Simulation summary

Compound  Space group  Case  Theory  Remark  Result  experimental value
ScNbS2Se2  P3m1, no. 156  substitutional Cl impurity at the Se site (next to 3 Sc), 25% Cl substitution  PBE+D3(BJ)  doubtful  density of states within about 0.4 eV of the Fermi energy 0.531 states/eV per atom  -
TiSi  Cmmm  neutral Si-on-Ti antisite, 32-atom cell, Si-rich  RPBE  -  defect formation enthalpy ΔH_f 0.3 eV  -
(10-10)-oriented HfN surface  P6_3/mmc, no. 194  8.1 Å thin film  DFT-PBEsol  -  surface energy σ 2.4 J/m2  -
CuIn2Al3O8  P1, no. 1  -  DFT (r2SCAN)  doubtful  density of states within about 0.4 eV of the Fermi energy 0.096 states/eV per atom; spin polarization around the Fermi energy -28.14 %  -
HfTi2N3  P-3m1, no. 164  -  DFT-PBEsol  -  lowest optical phonon frequency at Γ (imaginary shown as negative) 147.7 cm⁻¹  -
SeS  P4/mmm  (001) surface, 11.0 Å film  PW91  -  work function 5.2 eV  -
GaScO3  C2/m, no. 12  -  DFT (r2SCAN)  -  theoretical direct band gap 3.939 eV  -
(110)-oriented HP3-SiS2 surface  -  10.0 Å thin film  PBEsol+D3(BJ)  -  electron affinity χ 4.3 eV  -
SnGeSe2  P2_1/m, no. 11  atomically thin sheet, 2 ML  SCAN  -  electron affinity χ 4.0 eV  -
(110)-oriented bcc Fe surface  -  5.9 Å thin film  DFT-PBE  -  magnetization M 2.5 Bohr magnetons per atom  -
(010)-oriented BiSI surface  Pnma, no. 62  6.2 Å thin film  DFT-PBE  -  theoretical VBM–CBM gap 1.6 eV  bulk BiSI (Pnma): band gap = 1.59 eV
(010)-oriented Ga2AlAs3 surface  Imm2, no. 44  18.1 Å thin film  PET-OMAD-S (machine-learned potential)  -  surface energy σ 0.6 J/m2  -
(0001)-oriented Au2Cu surface  P-3m1, no. 164  20.1 Å thin film  DFT (r2SCAN)  doubtful: it includes the strain energy of another functional's geometry  surface energy σ 0.7 J/m2  -
HfTiMo2Si4  Pmm2, no. 25  -  rVV10  doubtful: it includes the strain energy of another functional's geometry  formation enthalpy -0.2 eV atom⁻¹  -
LiAu3  -  film, in (111) orientation,, thickness: approx. 9 Å  vdW-DF-C09  doubtful  density of states within about 0.2 eV of the Fermi energy 0.308 states/eV per atom  -
wurtzite ZnSe  P6_3mc, no. 186  at a (0001) biaxial strain of +2%  HSE06@PBE  -  theoretical maximum gap around the Fermi energy 2.117 eV; theoretical energy separation between the highest filled and lowest empty states 2.117 eV  unstrained ZnSe (wurtzite, P63mc): band gap = 2.8 eV (300 K, direct)
In2GaAlP4  R3m, no. 160  substitutional Te impurity at the P site (next to 1 Ga and 3 In), 6.25% Te substitution  MS2  -  theoretical maximum gap around the Fermi energy 0.913 eV; theoretical energy separation between the highest filled and lowest empty states 0.000 eV  undoped Al0.25Ga0.25In0.5P (alloy, F-43m): band gap = 2.25 eV (disordered alloy, at direct-indirect crossover composition)
TlAlSSe  R3m  (11-20) surface, 3.7 Å film  DFT-PBE  -  theoretical direct band gap 1.841 eV  -
Sb8Se6Te3S3  -  atomically thin sheet  hybrid DFT (HSE06)  doubtful  ionization energy 5.1 eV  -
CoAl2O4 spinel  -  neutral Co-on-Al antisite, 28-atom simulation cell, with respect to the elemental phases  AM05  doubtful: it includes the strain energy of another functional's geometry  defect formation enthalpy ΔH_f 4.7 eV  -
MgInAlO4  R3m, no. 160  -  MACE-MPA-0 (machine-learned potential)  -  stiffness matrix element C44 72.91 GPa; VRH Poisson's ratio 0.311; longitudinal wave speed c_L in a polycrystal 7.163 km/s; polycrystalline transverse sound velocity 3.753 km/s; Debye temperature from elastic constants 553.0 K  -
BiSbSTe2  R3m, no. 160  -  DFT (LDA)  without LO-TO splitting  maximum zone-center phonon frequency (no LO-TO splitting) 204 cm⁻¹  -
ScGaAl2O6  R3, no. 146  -  DFT-PBE  doubtful  hole conductivity effective mass (directional harmonic mean) 1.139 mₑ  -
Cu  Fm-3m  (001) surface, 16.3 Å film  DFT (LDA)  -  density of states within about 0.2 eV of the Fermi energy 0.308 states/eV per atom  -